Simulation summary

| Compound | Space group | Functional | Remark | Result | expt. |
|---|---|---|---|---|---|
| tetragonal Ba3Si4C2 | I4/mcm | HSE06 | - | calculated VBM–CBM gap 0.81 eV | - |
| trigonal Co5Te8 | P-3m1 | r2SCAN | - | ΔHf -0.14 eV atom⁻¹ | - |
| tetragonal YTaPt2Sn2 | I-42d | r2SCAN | - | calculated VBM–CBM gap 1.29 eV | - |
| InTa2O4F3 | P4mm | r2SCAN | - | volume per atom 15.9 Å³ per atom | - |
| orthorhombic SnGeTe2 | Pmc21 | r2SCAN+rVV10 | - | total magnetic moment per atom 0.00 μB per atom | - |
| Nb12Ge3Sb | Cmmm | r2SCAN | - | total magnetic moment per atom 0.00 μB per atom | - |
| monoclinic Mg2In3AlO8 | C2/m | r2SCAN | without LO-TO splitting | top zone-centre optical mode 698 cm^-1 | - |
| tetragonal Tb2InGe2 (110) | P4/mbm | r2SCAN | - | surface energy γ 0.97 J m-2 | - |
| LiAlSnS4 | I-4 | r2SCAN+rVV10 | - | ΔHf -1.02 eV atom⁻¹ | - |
| orthorhombic Ta3O6(BO3) | Imma | HSE06 | - | volume per atom 13.5 Å³ per atom | - |
| rhombohedral Pd5SbTe4 | R-3m | r2SCAN | - | modulus of rigidity 19 GPa; elastic modulus (E) 54 GPa | - |
| hexagonal SrCo2Al9 | P6/mmm | r2SCAN | - | modulus of rigidity 68 GPa; elastic modulus (E) 163 GPa | - |
| Ba2SbI | R-3m | QSGW with the vertex | - | bandgap Eg (QSGW + vertex) 2.15 eV; vertex-corrected QSGW direct band gap 2.22 eV | - |
| monoclinic LaAlN2 | P21/c | HSEsol | - | total magnetic moment per atom 0.00 μB per atom | - |
| chalcopyrite CuBSe2 | I-42d | HSEsol | - | calculated Eg (direct) 2.26 eV; calculated energy gap including spin-orbit interaction 2.22 eV; mass density 5.84 g/cm³; decomposition energy (negative if stable) -30 meV atom⁻¹ | - |
| PbSnGeSe3 | P3m1 | r2SCAN+rVV10 | - | total magnetic moment per atom 0.00 μB per atom | - |
| Mg6GeSb | P4/nmm | vdW-DF-cx | - | total magnetic moment per atom 0.00 μB per atom | - |
| rhombohedral Fe3Ni | R-3m | r2SCAN | - | total magnetic moment per atom 2.27 μB per atom | - |
| Sc3MgAl7Ge | Pmmm | r2SCAN | - | ΔHf -0.45 eV atom⁻¹ | - |
| tetragonal ZnGe3Sb2 | P-421m | r2SCAN | - | modulus of rigidity 25 GPa; elastic modulus (E) 66 GPa | - |
| KCu2VTe4 | Ama2 | r2SCAN+rVV10 | - | total magnetic moment per atom 0.00 μB per atom | - |
| cubic Ge7Si | P-43m | r2SCANh | - | calculated Eg (direct) 1.23 eV; calculated energy gap including spin-orbit interaction 0.83 eV; mass density 5.01 g/cm³; decomposition energy (negative if stable) 3 meV atom⁻¹ | - |
| paracostibite cobalt antimony sulfide | - | HSE06 | - | aa component of the lattice thermal conductivity tensor at 300 K (phonon Boltzmann equation, DFT-HSE06) 21.72 W/(m·K); lattice thermal conductivity along the b axis at 300 K from the Boltzmann transport equation with HSE06 23.41 W/(m·K); HSE06 lattice thermal conductivity κ_lat in the c direction at 300 K from the phonon Boltzmann equation 17.67 W/(m·K); phonon mean free path at which the normalized cumulative κL reaches 0.5 (BTE with HSE06, T = 300 K) 161.3 nm; direction-averaged LTC in the isotopically pure limit at 300 K (phonon BTE at the HSE06 level) 21.26 W/(m·K); Γ_4ph/Γ_total of heat-carrying modes (300 K, BTE, HSE06) 1.5 % | thermal conductivity = 7.86 W/(m K) (polycrystal, 98% dense, 300 K, laser flash with DSC heat capacity) |
| tetragonal MgVO2 | I41/amd | Boltzmann equation in r2SCAN+U | - | coherence fraction κC/κL at 300 K (r2SCAN+U, BTE) 1.04 %; average phonon linewidth-to-frequency ratio at 300 K from the Boltzmann transport equation with r2SCAN+U 0.75 % | - |
| orthorhombic LaMoO3 | Pnma | HSE06 | - | calculated Eg (direct) 2.59 eV; mass density 7.16 g/cm³; decomposition energy (negative if stable) 46 meV atom⁻¹ | - |
| tetragonal ZnSb2 | I41/amd | r2SCAN | - | bulk modulus 48 GPa | - |
| Sn(NH3)ICl | P1 | r2SCAN+rVV10 | - | volume per atom 19.9 Å³ per atom | - |
| orthorhombic Ca2GeSi3 | Imm2 | r2SCAN, from the optical spectrum | - | free-carrier plasma energy 4.11 eV | - |
| hexagonal NaTaSi2N4 | P63/mmc | HSE06 | - | calculated VBM–CBM gap 0.00 eV | - |
| monoclinic SrCeCu2O4 | C2/m | r2SCAN+U | - | total magnetic moment per atom 0.00 μB per atom | - |
| cubic TiIr2Be | Fm-3m | r2SCAN | - | ΔHf -0.89 eV atom⁻¹ | - |
| Zn5Te4S | Imm2 | derived from AMSET without the carriers' screening of phonons (r2SCAN's bands fitted to HSE06's, with spin-orbit coupling), and from the phonons' Boltzmann equation (r2SCAN+rVV10) | - | ZT_max (n-type, T = 600 K, κph scaled from 300 K) 0.070 | - |